Simulation summary

With r2SCAN, we obtain for the (010) surface of InAl2P3 (space group Imm2) (17.8 Å film) (remark: doubtful: it includes the strain energy of another functional's geometry) a surface energy per unit area of 1.03 J/m^2.

Calculations on B substituting for Si (BSi) in TaSiC$_2$ (space group P6$_3$mc) (1 in 8) with PBE yield a density of electronic states g(E) within roughly 0.4 eV on either side of the Fermi level of 0.330 states/eV per atom.

With PBEsol+D3(BJ), we obtain for Ge substituting for Al (GeAl) in indium aluminum phosphide (InAlP$_2$) (space group P$\bar{4}$m2) (1 in 8) (remark: doubtful) a total magnetization of the cell of 0.175 μB and a largest local magnetic moment (spin contribution) of 0.020 μB.

Calculations on Sb substituting for S (SbS) (site 2 of 3) in Sn$_2$S$_3$Se (space group Imm2) (1 in 12) with PBE yield a theoretical electronic gap between occupied and empty levels of 0.000 eV.

Calculations on lead tin selenide (Pb$_5$SnSe$_6$) (space group C2/m) with PBEsol yield a volume per atom of 27.9 Å³/atom.

With PBEsol, we obtain for an ultrathin sheet of niobium tungsten sulfide (NbWS$_4$) (space group Cm) (1 layer) (remark: doubtful: it includes the strain energy of another functional's geometry) a ΔE$_f$ of -1.01 eV/atom.

With r2SCAN, we obtain for Ga substituting for Ti (GaTi) in tausonite (strontium titanate) (1 in 7) a cell length a of 3.914 Å, a ⟨d$_{NN}$⟩ (dopant site, 6-fold coordination) of 1.975 Å and a relative change in volume per atom of 0.062 %.

Calculations on CoNiSi4 (space group P4/mmm) (under -1% of biaxial strain in the (001) plane) with PBEsol yield a density of electronic states g(E) within roughly 0.4 eV on either side of the Fermi level of 0.183 states/eV per atom.

With rev-vdW-DF2, we obtain for Sn$_4$P$_4$I$_3$Br (space group Cm) (remark: doubtful: it includes the strain energy of another functional's geometry) a mixing enthalpy with respect to Cm SnPI and Cm SnPBr of -1.761 meV atom⁻¹.

With PBE+rVV10L, we obtain for Ni$_2$GeSi (space group P2$_1$/m) (remark: doubtful: it includes the strain energy of another functional's geometry) a ΔE$_f$ of -0.42 eV/atom.

Calculations on the (110) surface plane of WGe$_2$ (tungsten digermanide) (space group I4/mmm) (4.7 Å film) with PBE yield an electron work function of 4.51 eV.

With PBEsol, we obtain for the (110) surface plane of Mg-Ag-Cd compound MgAg$_2$Cd (space group Fm$\bar{3}$m) (4.7 Å film) a surface energy per unit area of 0.90 J/m^2.

Calculations on Si$_6$C$_5$Ge (space group Pmm2) with r2SCAN yield a cell length a of 3.124 Å, a b-axis lattice constant of 9.858 Å and a lattice parameter c of 4.531 Å.

Calculations on SnCSi$_{10}$ (space group Pm) with PBE yield a mixing enthalpy with respect to P3m1 SnSi$_5$ and P3m1 CSi$_5$ of -12.76 meV atom⁻¹.

Calculations on the (11-20) surface of RhCo (space group R-3m) (6.5 Å film) with PBEsol yield an electron work function of 4.55 eV.

Experimentally, bulk Bi2Se2Te (alloy, R-3m) has a band gap of 0.25 eV (ARPES at 10-80 K). Calculations on an ultrathin sheet of skippenite (Bi$_2$Se$_2$Te) (2 layers) with RPBE+D3 yield a theoretical band gap of 0.76 eV.